{"compound": "triclinic ZnIn3AsSe4", "space_group": "P1", "system": "P1 ordering, 44% unlike pairs", "method": "PBEsol+D3(BJ)", "remark": "doubtful: it includes the strain energy of another functional's geometry", "ΔE relative to the P1 ordered structure (50% unlike pairs) [meV atom⁻¹]": 5.014}
{"compound": "orthorhombic Ta3Hf2W3", "space_group": "Immm", "system": "with the lattice vectors of Ta3Nb2W3", "method": "HSE06", "computed E_g [eV]": 0.0}
{"compound": "CaMgNiGa2", "space_group": "P4/mmm", "method": "PET-OMat-S (machine-learned potential)", "atomic volume [Å3/atom]": 20}
{"compound": "willemite-II silicon nitride", "system": "+1.5% equibiaxial strain in (001)", "lab value": "unstrained Si3N4 (Fd-3m): band gap 5.05 eV", "method": "PBE0@PBE", "computed E_g [eV]": 6.1}
{"compound": "orthorhombic Zn2Hg2SSe2Te", "space_group": "Amm2", "method": "Stillinger-Weber (force field)", "atomic volume [Å3/atom]": 26}
{"compound": "tetragonal V5MnFe4", "space_group": "P4/mmm", "system": "+3% equibiaxial strain in (001)", "method": "r2SCAN", "remark": "doubtful", "computed E_g [eV]": 0.0}
{"compound": "rhombohedral Mn6Te5S", "space_group": "R3", "system": "+1.6% uniaxial deformation along [11-20]", "method": "PBEsol", "maximum local spin moment [μ_B]": 3.762, "energy relative to the unstrained structure [meV atom⁻¹]": 0.954, "uniaxial stress (+ tensile, − compressive) [GPa]": 0.973}
{"compound": "cubic barium aluminum tantalate", "space_group": "Fm-3m", "method": "SevenNet-0 (machine-learned potential)", "remark": "without LO-TO splitting", "highest phonon wavenumber at q = 0 (without LO–TO splitting) [1/cm]": 739}
{"compound": "monoclinic Mg5Sn2", "space_group": "C2/m", "method": "PET-OMAD-S (machine-learned potential)", "shear modulus (VRH average) [GPa]": 15.38, "Young's modulus E in the Hill approximation [GPa]": 41.21, "Poisson's ratio ν_H in the Hill approximation": 0.339, "polycrystalline longitudinal sound velocity [km/s]": 4.072, "transverse elastic wave velocity in the polycrystal [km/s]": 2.008, "Debye temperature from elastic constants [K]": 238.4}
{"compound": "HfO2", "space_group": "Pca21", "system": "-2.25% uniaxial strain along [001]", "lab value": "unstrained HfO2 (P21/c): volume 11.53 Å³/atom (diffraction)", "method": "HSE06", "atomic volume [Å3/atom]": 11}
{"compound": "Ti2Nb2WRu3", "space_group": "P4mm", "method": "r2SCAN", "calculated density [g/cm^3]": 10.32, "mean nearest-neighbour distance [Å]": 2.698, "unit cell dimension a [Å]": 3.136, "unit-cell parameter c [Å]": 12.57, "mean radius of the first coordination shell around the niobium site [Å]": 2.849}
{"compound": "tetragonal Ta3As2", "space_group": "P4/m", "method": "rSCAN", "DOS near E_F (about ±0.4 eV) [states/eV per atom]": 0.473}
{"compound": "monoclinic Cs2Sn2STe2", "space_group": "C2/m", "method": "AK13", "m_e* [m_0]": 0.76}
{"compound": "trigonal CaZn2O3", "space_group": "P3m1", "method": "GLLB-SC", "computed direct gap E_g,dir [eV]": 3.144}
{"compound": "cubic PuRh3", "space_group": "Pm-3m", "method": "HSE12s", "remark": "doubtful", "DOS near E_F (about ±0.2 eV) [states/eV per atom]": 1.762}
{"compound": "La3Cu2Sn4", "space_group": "C2/m", "system": "-2% biaxial strain in the (100) plane", "method": "HISS", "DOS near E_F (about ±0.2 eV) [states/eV per atom]": 0.318, "energy relative to the unstrained structure [meV atom⁻¹]": 11.59, "mean biaxial stress (tension positive) [GPa]": -3.614}
{"compound": "orthorhombic TaW3S4Se4", "space_group": "Imm2", "method": "HISS", "DOS near E_F (about ±0.4 eV) [states/eV per atom]": 0.201}
{"compound": "monoclinic AlB5N3P3", "space_group": "Cm", "method": "PET-OMAD-S (machine-learned potential)", "lowest zone-center optical phonon frequency (negative if imaginary) [1/cm]": 185.7}
{"compound": "cubic TlSrF3", "space_group": "Pm-3m", "system": "with the lattice vectors of TlYbF3", "method": "DD-PBE0", "computed direct gap E_g,dir [eV]": 7.182, "median optical transition energy E_med [eV]": 11.80}
{"compound": "orthorhombic beryllium silicon nitride", "space_group": "Pna21", "method": "TASK", "harmonic mean of the directional hole effective masses [m_0]": 0.824}
{"compound": "hexagonal Ba2AgNiSb2", "space_group": "P-6m2", "method": "r2SCAN", "bulk modulus B_0 [GPa]": 49}
{"compound": "trigonal Ge7SiC4", "space_group": "P3m1", "method": "LDA", "remark": "doubtful: it includes the strain energy of another functional's geometry", "ΔE_f [eV per atom]": 0.6}
{"compound": "tetragonal Na2HgGeS4", "space_group": "I-42m", "method": "HSE06", "atomic volume [Å3/atom]": 25}
{"compound": "monoclinic Nb4Mo8IrRh3", "space_group": "Cm", "system": "-1.5% equibiaxial strain in (001)", "method": "PBEsol", "DOS near E_F (about ±0.4 eV) [states/eV per atom]": 1.066, "energy relative to the unstrained structure [meV atom⁻¹]": 12.10, "mean biaxial stress (tension positive) [GPa]": -8.551}
{"compound": "cubic Sr2ZrTiO6", "space_group": "Fm-3m", "method": "rigid-ion Morse (force field)", "atomic volume [Å3/atom]": 13}
{"compound": "trigonal Ru5NiCu4", "space_group": "P3m1", "method": "v2-sregTM", "remark": "doubtful", "maximum local spin moment [μ_B]": 0.560}
{"compound": "Ag2ZnIn2S5", "space_group": "Cm", "method": "TASK", "computed direct gap E_g,dir [eV]": 1.334}
{"compound": "LaIrPdSb2", "space_group": "P4/nmm", "system": "-4.5% uniaxial strain along [001], other dimensions held", "method": "PBEsol", "DOS near E_F (about ±0.2 eV) [states/eV per atom]": 0.414, "energy relative to the unstrained structure [meV atom⁻¹]": 26.92, "uniaxial stress (+ tensile, − compressive) [GPa]": -8.798}
{"compound": "orthorhombic Cs2Te3", "space_group": "Cmc21", "system": "+1% uniaxial deformation along [100]", "method": "PBEsol", "harmonic mean of the directional hole effective masses [m_0]": 0.708, "energy relative to the unstrained structure [meV atom⁻¹]": 0.316, "uniaxial stress (+ tensile, − compressive) [GPa]": 0.236}
{"compound": "monoclinic KAgHgS2", "space_group": "C2/m", "system": "+3% equibiaxial strain in (010)", "method": "HSE06", "computed direct gap E_g,dir [eV]": 1.181, "energy relative to the unstrained structure [meV atom⁻¹]": 3.968, "mean biaxial stress (tension positive) [GPa]": 0.805}
{"compound": "tetragonal NpRh2Ge2", "space_group": "I4/mmm", "system": "+1.5% uniaxial deformation along [001]", "method": "r2SCAN", "DOS near E_F (about ±0.2 eV) [states/eV per atom]": 0.487, "spin polarization around the Fermi energy [%]": 14.97, "maximum local spin moment [μ_B]": 3.973, "energy relative to the unstrained structure [meV atom⁻¹]": 1.691, "uniaxial stress (+ tensile, − compressive) [GPa]": 2.066}
{"compound": "orthorhombic Ag3ZrSe4", "space_group": "Pmm2", "method": "r2SCAN", "DOS near E_F (about ±0.4 eV) [states/eV per atom]": 0.407}